How well do first-principles methods describe LaAg (Pm-3m)?

Band gap. Calculations give 0.00 eV with rSCAN, 0.00 eV with vdW-DF-C09, 0.00 eV with WC, 0.00 eV with PBE+SOC, 0.00 eV with AM05, 0.00 eV with PBEsol, 0.00 eV with HSE06, 0.00 eV with HSE03, 0.00 eV with RPBE, 0.00 eV with revPBE, 0.00 eV with r2SCAN, 0.00 eV with LDA, 0.00 eV with PBE and 0.00 eV with PW91. Measurements give 0 eV (a metal, no gap).

Melting point. Calculations give 1134 K with PBEsol. Measurements give 886 °C, or 1159 K (congruent), 885 °C, or 1158 K and 835 °C, or 1108 K.

C44. Calculations give 18.82 GPa with PET-OMAD-S (machine-learned potential), 18.68 GPa with PET-OMat-S (machine-learned potential), 22.03 GPa with MACE-MPA-0 (machine-learned potential), 22.05 GPa with r2SCAN, 21.71 GPa with PBE, 7.86 GPa with CHGNet 0.3.0 (machine-learned potential) and 23.89 GPa with PBEsol. Measurements give 20.9 GPa (270 K, elastic constant measurement).

Debye temperature. Calculations give 167.5 K with r2SCAN, 152 K with PBE, 152.2 K with PBEsol, 120.8 K with PET-OMAD-S (machine-learned potential), 100.7 K with CHGNet 0.3.0 (machine-learned potential) and 177.5 K with PET-OMat-S (machine-learned potential). Measurements give 125 K (cubic, calorimetric).

C12. Calculations give 47.73 GPa with r2SCAN, 34.91 GPa with PET-OMat-S (machine-learned potential), 46.5 GPa with CHGNet 0.3.0 (machine-learned potential), 53.83 GPa with PBEsol, 54.02 GPa with PET-OMAD-S (machine-learned potential), 45.89 GPa with PBE and 41.14 GPa with MACE-MPA-0 (machine-learned potential). Measurements give 43.2 GPa (270 K, elastic constant measurement).

C11. Calculations give 74.16 GPa with PET-OMat-S (machine-learned potential), 54.32 GPa with CHGNet 0.3.0 (machine-learned potential), 62.03 GPa with MACE-MPA-0 (machine-learned potential), 59.01 GPa with PET-OMAD-S (machine-learned potential), 59.87 GPa with PBE, 66.57 GPa with r2SCAN and 66.25 GPa with PBEsol. Experiment gives 60.3 GPa (270 K, elastic constant measurement).